HSE06 predicts that rhombohedral MoWTaAs$_3$ (R3, rhombohedral) (using the TaWMoP$_3$ cell parameters) has a DOS near E$_F$ (about ±0.2 eV) of 0.399 states/eV per atom.

PBEsol gives Mg3HgTe4 (P-43m) a minimum optical phonon frequency ω$_{min}$ at the Γ point (imaginary modes negative) of 30.34 cm-1.

PBEsol predicts that CaEu5Zn4Ga2 (I4/mmm) has a D$_{calc}$ of 6.870 g/cm³, a ⟨d$_{NN}$⟩ of 3.152 Å, a unit cell dimension a of 5.164 Å, a unit-cell parameter c of 21.77 Å, an average distance d$_{avg}$ from Ca to the 8 nearest atoms of 3.155 Å and an average distance d$_{avg}$ from Eu to the 8 nearest atoms of 3.156 Å.

r²SCAN+rVV10 predicts that ZrAg5 (P4/mmm) has a DOS near E$_F$ (about ±0.4 eV) of 0.484 states/eV per atom.

r²SCAN+SOC predicts that tetragonal CuAu$_2$Pd$_5$ (I4/mmm, tetragonal) has a computed band gap E$_g$ of 0.00 eV.

r2SCAN gives tetragonal AlNiRuTa (P4mm, tetragonal) a unit cell dimension a of 2.993 Å, a unit-cell parameter c of 6.217 Å, a D$_{calc}$ of 10.96 g/cm³ and a ⟨d$_{NN}$⟩ of 2.582 Å.

r2SCAN predicts that monoclinic ScInRb$_2$S$_4$ (P2/m, monoclinic) has an E$_f$ of -1.55 eV per atom.

r2SCAN gives MgSnBr6 (R-3) a static dielectric constant ε$_0$ of 11.3.

PBEsol predicts that orthorhombic LiRbCl$_2$ (Cmcm, orthorhombic) has an E$_f$ of -1.94 eV per atom.

PET-MAD-S 1.6 (machine-learned potential) predicts that Al4InNPAs3 (Cm) has a θ$_D$ from elastic constants of 411.9 K.

HSE06+D3 gives orthorhombic HRhS$_2$ (Pmn2$_1$, orthorhombic) (biaxially strained by +2% in the (010) plane) a longest Rh–neighbour distance in the first coordination sphere of 2.416 Å and an ε$_{zz}$ (z normal to the (010) plane) of -2.212 %.

HSE06+D3(BJ) gives monoclinic PtSnS$_2$Se$_2$ (C2/m, monoclinic) a minimum optical phonon frequency ω$_{min}$ at the Γ point (imaginary modes negative) of 87.25 cm-1.

PET-OMAD-S (machine-learned potential) gives monoclinic Ca$_6$SeTe$_3$S$_2$ (C2, monoclinic) a transverse elastic wave velocity in the polycrystal of 2.792 km/s and a θ$_D$ from elastic constants of 306.3 K.

DD-r²SCANH predicts that MgCd3Zn2Se6 (P3m1) (+0.8% biaxial strain in the (11-20) plane) has a computed lowest direct bandgap of 2.218 eV.

MACE-MPA-0 (machine-learned potential) gives MnAg2AuS4 (I-42m) (+0.5% biaxial strain in the (001) plane) (remark: doubtful: it relaxed to a cell whose proportions differ from the given one's by over 8%; without LO-TO splitting) a top zone-centre optical mode of 343 cm-1.

MS1 gives CsC2O2 (C2/m) (-1.2% uniaxial strain along [010]) a volume of 19.9 Å^3/atom.

HSE06 gives monoclinic Ga$_5$P$_4$Sb (Cm, monoclinic) a computed lowest direct bandgap of 1.550 eV.

PBEsol predicts that cubic AgNi$_4$Sc (F-43m, cubic) has a computed band gap E$_g$ of 0.00 eV.

optB86b-vdW gives monoclinic Co$_4$LuYCa$_2$Ge$_4$ (C2/m, monoclinic) a DOS near E$_F$ (about ±0.4 eV) of 0.780 states/eV per atom.

PBEsol gives trigonal Hf$_3$SnCGe$_3$ (P3m1, trigonal) (remark: doubtful: it relaxed to a cell whose proportions differ from the given one's by over 8%; without LO-TO splitting) a top zone-centre optical mode of 611 cm-1.

In the lab, Cu3Pd (L1_2, Pm-3m) at ambient pressure shows a = 3.722 Å. r2SCAN predicts that L12 Cu$_3$Pd (Pm-3m, cubic) (at a pressure of 3 GPa) has a unit cell dimension a of 3.651 Å, a D$_{calc}$ of 10.13 g/cm³, a ⟨d$_{NN}$⟩ of 2.582 Å, a shortest Cu nearest-neighbour distance of 2.582 Å, a longest Cu–neighbour distance in the first coordination sphere of 2.582 Å and a change in cell volume of -1.691 %.

N12 gives rhombohedral ZnHg$_4$SeTe$_4$ (R3m, rhombohedral) an E$_f$ of -0.19 eV per atom.

HSE06 gives Hf2NbCN2 (Imm2) a computed band gap E$_g$ of 0.00 eV.

Experimentally, Bi2O2Se (I4/mmm) has a = 3.88, c = 12.16 Å (tetragonal layered). r2SCAN predicts that tetragonal bismuth oxyselenide (I4/mmm, tetragonal) has a unit cell dimension a of 3.896 Å, a unit-cell parameter c of 12.29 Å, a D$_{calc}$ of 9.415 g/cm³, a ⟨d$_{NN}$⟩ of 2.516 Å, a shortest O nearest-neighbour distance of 2.321 Å and a longest O–neighbour distance in the first coordination sphere of 2.321 Å.

HSE06 predicts that MgCd3Zn3Te7 (R3m) has a computed band gap E$_g$ of 1.76 eV.

PBEsol gives orthorhombic PdHfGeSi (Pmn2$_1$, orthorhombic) (using the TiPdGeSi cell parameters) a DOS near E$_F$ (about ±0.2 eV) of 0.372 states/eV per atom.

r2SCAN predicts that Ca2Zn3SSe4 (R3m) has a m$_h$* (harmonic average over directions) of 0.510 m_0.

PBEsol predicts that hexagonal MoYC$_2$ (P6$_3$/mmc, hexagonal) has a stiffness matrix element C33 of 402.5 GPa, a stiffness matrix element C44 of 134.8 GPa, a ν (Hill average) of 0.265, a longitudinal acoustic velocity (polycrystalline average) of 7.563 km/s, a transverse elastic wave velocity in the polycrystal of 4.277 km/s and a θ$_D$ from elastic constants of 615.1 K.

As measured, unstrained Fe3Ge (Pm-3m) has an ordered moment of 2.2 μB (for Fe, magnetization and Mossbauer spectroscopy). r2SCAN gives Fe3Ge (Fm-3m) (+2% biaxial strain in the (110) plane) a DOS near E$_F$ (about ±0.2 eV) of 0.744 states/eV per atom, an avg. Fermi velocity v$_F$ of 3.614 10⁵ m/s, a spin polarization around the Fermi energy of -50.32 %, a highest spin moment of any atom of 2.740 Bohr magnetons, a strain energy E$_s$ of 5.041 meV atom⁻¹ and an average in-plane normal stress (+ tensile, − compressive) of 2.424 GPa.

PBEsol+DMFT predicts that orthorhombic RhCoLa$_2$Si$_6$ (Amm2, orthorhombic) has a maximum dynamically screened moment of a d shell in the paramagnetic state of 0.086 Bohr magnetons, a maximum instantaneous local moment of a d shell of 1.333 Bohr magnetons and a mass enhancement factor of 1.063.

CAM-B3LYP+SOC gives rhombohedral Al$_4$PAsSb$_2$ (R3m, rhombohedral) a computed lowest direct bandgap of 3.613 eV, a Voigt–Reuss–Hill shear modulus of 43.96 GPa, a Young's modulus (Voigt–Reuss–Hill average) of 108.8 GPa, a stiffness matrix element C11 of 132.6 GPa, a stiffness matrix element C12 of 38.39 GPa and a stiffness matrix element C13 of 32.89 GPa.

rVV10 predicts that Hf2TiTe6 (P-3m1) has a K$_0$ of 31 GPa.